We ran PET-OMat-S (machine-learned potential) on Co6 Fe1 Mn1 [P4/mmm] and found that its shear modulus (Hill average) is 82.60 GPa, its Young's modulus (Hill average) is 191.0 GPa, its elastic constant C11 is 147.7 GPa, its elastic constant C12 is 62.99 GPa, its elastic constant C13 is 64.09 GPa and its elastic constant C33 is 156.8 GPa.
We ran LDA on Hf1 Si4 Ta3 [Pmm2] and found that its density of states within about 0.2 eV of the Fermi level is 0.416 states/eV per atom.
We ran SevenNet-0 (machine-learned potential) on Mg1 O2 Zn1 [R-3m] and found that its volume is 10 Å³ per atom.
When Si2GeSn [P3m1] is calculated with r²SCAN (remark: without LO-TO splitting), the highest zone-center phonon is 454 cm⁻¹.
When Hf4 N5 Zr1 [R-3m] is calculated with PBEsol, the density of states within about 0.2 eV of the Fermi level is 0.328 states/eV per atom.
When N6 Ta5 [P6_3/mcm] is calculated with PW91, the calculated band gap is 0.0 eV.
When low quartz (silicon(IV) oxide) (at 4.5 GPa) is calculated with GW (G0W0 from PBE), the calculated smallest direct gap is 9.511 eV. Experiment gives SiO2 (P42/mnm) at ambient pressure an optical gap of 8.75 eV (single crystal, 290 K, optical absorption threshold).
When gadolinium copper oxide [I4/mmm] (+3% biaxial strain in the (001) plane) is calculated with r²SCAN, the magnetic moment is 2.0 μB per atom.
When Ge1 O4 Si1 [I-4] (+0.75% biaxial strain in the (110) plane) is calculated with HSE06@PBE, the calculated band gap is 6.3 eV.
We ran PBE on N6 Ta1 W5 [Pm] (-0.8% biaxial strain in the (001) plane) and found that its volume is 10 Å³ per atom.
We ran PBE on In2PAs [Cm] (-2% uniaxial strain along [100]) and found that its energy relative to the unstrained cell is 2.595 meV/atom and its uniaxial stress, positive in tension is -1.470 GPa.
We ran LDA on Al1 B7 N8 [Amm2] and found that its electron effective mass is 0.58 electron masses.
When yttrium orthotantalate [Cmmm] is calculated with GW (G0W0 from PBE), the calculated smallest direct gap is 4.133 eV. As measured, YTaO4 (C2/c) has a band gap of 5.0 eV (transmittance).
When Al1 As4 Ga3 [Pm] is calculated with PBEsol, the lattice constant a is 6.940 Å, the lattice constant b is 4.015 Å, the lattice constant c is 13.21 Å, the density is 4.836 g/cm³, the mean distance to the nearest neighbour is 2.459 Å and the β of the conventional cell is 90.00 °.
We ran PBE on Ba2ZrPbO6 [P4/mmm] and found that its calculated band gap is 0.2 eV.
When Al3 N4 Sc1 [Pm-3m] (+3% uniaxial strain along [110], other dimensions held) is calculated with PBEsol, the mean distance to the nearest neighbour is 2.094 Å, the shortest distance from Al to its first shell of neighbours is 2.094 Å and the longest distance from Al to its first shell of neighbours is 2.126 Å.
We ran PBEsol on MnP-type FeP [Pnma] (-3% biaxial strain in the (010) plane) (remark: doubtful) and found that its density of states within about 0.2 eV of the Fermi level is 0.572 states/eV per atom.
When Na2AgAl3O6 [C2/c] is calculated with MACE-MPA-0 (machine-learned potential), the transverse speed of sound in a polycrystal is 3.934 km/s and the elastic Debye temperature is 601.4 K.
We ran HSE06@PBE on zirconium orthogermanate [I4_1/a] (+2.25% uniaxial strain along [001], other dimensions held) and found that its calculated smallest direct gap is 6.084 eV.
When yttrium palladium borocarbide [I4/mmm] is calculated with PBEsol, the formation energy is -0.5 eV per atom.
We ran r²SCAN on As3 Ga1 In2 [P3m1] and found that its volume is 27 Å³ per atom.
When Co2 Pd1 Pt1 [Pmmm] is calculated with MACE-MPA-0 (machine-learned potential) (remark: without LO-TO splitting), the highest zone-center phonon is 203 cm⁻¹.
When C16 Zr2Ni [I4/mcm] (+1% biaxial strain in the (001) plane) is calculated with PBE, the lattice constant a is 6.565 Å, the lattice constant c is 5.183 Å, the density is 7.172 g/cm³, the mean distance to the nearest neighbour is 2.716 Å, the shortest distance from Zr to its first shell of neighbours is 2.779 Å and the longest distance from Zr to its first shell of neighbours is 3.477 Å. Experimentally, unstrained Zr2Ni (I4/mcm) has a density of 7.234 g/cm³ (single crystal, 293 K). Experimentally, unstrained Zr2Ni (I4/mcm) has a = 6.509, c = 5.259 Å (303 K, powder XRD).
When Al2 Ru1 [I4/mmm] (+1% biaxial strain in the (001) plane) is calculated with PBEsol, the energy relative to the unstrained cell is 2.601 meV/atom and the mean in-plane stress, positive in tension is 3.223 GPa.
When an atomically thin sheet of Mo1 Re1 S4 is calculated with r²SCAN, the work function is 4.5 eV.
We ran PBEsol on Fe1 Mn3 Ni12 [P4/mmm] (+4.5% biaxial strain in the (001) plane) and found that its calculated band gap is 0.0 eV.
When Al2 As3 Ga4 N3 [P3m1] (-3% biaxial strain in the (0001) plane, other dimensions held) is calculated with PBEsol, the density of states within about 0.4 eV of the Fermi level is 0.126 states/eV per atom, the energy relative to the unstrained cell is 21.63 meV/atom and the mean in-plane stress, positive in tension is -7.366 GPa.
We ran PBE+D3(BJ) on Sb4 Se1 Te5 [R-3m] (-1.5% biaxial strain in the (001) plane) and found that its energy relative to the unstrained cell is 3.330 meV/atom and its mean in-plane stress, positive in tension is -1.175 GPa.
When CuBeN [P21/c] is calculated with PBEsol, the hole mass (harmonic mean over directions) is 1.273 m_e, the shear modulus (Hill average) is 45.99 GPa, the Young's modulus (Hill average) is 124.7 GPa, the Poisson's ratio (Hill average) is 0.356 and the longitudinal speed of sound in a polycrystal is 6.533 km/s.
When orthorhombic platinum monosilicide (+2% biaxial strain in the (001) plane) is calculated with PBEsol, the lowest optical phonon at the zone centre (negative if imaginary) is -30.26 cm⁻¹.
When Ca1 F4 Sr1 [R-3m] is calculated with PBEsol, the lowest optical phonon at the zone centre (negative if imaginary) is 115.0 cm⁻¹.
We ran SevenNet-l3i5 (machine-learned potential) on AuAg2CuIn [R3m] and found that its volume is 18 Å³ per atom.